First-principles data

When Mg2LaGdSc4Pt4 in #12 is calculated with r2SCAN meta-GGA, the volume is 21.3 Å³/atom.

When hexagonal diamond Si (-3% biaxial strain in the (10-10) plane) is calculated with r2SCAN meta-GGA, the volume is 19.2 Å³/atom. Measurements on unstrained Si (Fd-3m) find a volume of 20.02 Å³/atom (298 K, diffraction).

We ran DFT (PBEsol) on B3N2P in #119 (-1.6% uniaxial strain along [110]) and found that its volume is 7.5 Å³/atom.

When MgZnCdSeTe2 in #5 is calculated with r2SCAN meta-GGA, the volume is 30.0 Å³/atom.

We ran r2SCAN meta-GGA on HfZn7 in #225 and found that its volume is 15.6 Å³/atom.

When HfSi in #63 is calculated with PET-OMAD-S (machine-learned potential), the volume is 16.7 Å³/atom. Experimentally, HfSi (Pnma) has a volume of 16.97 Å³/atom (diffraction).

We ran r2SCAN meta-GGA on LaPtSn in #187 (-1.2% biaxial strain in the (11-20) plane) and found that its volume is 24.8 Å³/atom. In experiments on unstrained LaPtSn (Pnma), the volume is 23.63 Å³/atom (diffraction).

When Sc4PSe3 in Pm-3m (-1% biaxial strain in the (111) plane) is calculated with PET-OMAD-S (machine-learned potential), the volume is 19.1 Å³/atom.

When SrMgSe2 in R-3m (+1.5% biaxial strain in the (0001) plane) is calculated with PET-OMat-S (machine-learned potential), the volume is 26.3 Å³/atom.

We ran HSE06 hybrid DFT on In3Ga3Sb2As2P2 in #8 and found that its volume is 26.6 Å³/atom.

When GdPdZn2Al in #44 is calculated with DFT (PBEsol), the volume is 18.0 Å³/atom.

When ordered BeS0.5Se0.5 in #122 (at 8 GPa) is calculated with r2SCAN meta-GGA, the volume is 14.6 Å³/atom.

We ran PET-OMat-S (machine-learned potential) on Pt7Zn in #225 and found that its volume is 15.4 Å³/atom.

We ran Stillinger-Weber (force field) on Cd2HgSSe2 in #1 and found that its volume is 26.8 Å³/atom.

When Mg3AuCu2 in #164 is calculated with DFT (PBEsol), the volume is 15.8 Å³/atom.

We ran DFT-LDA on TiNb2Al9 in #164 and found that its volume is 15.1 Å³/atom.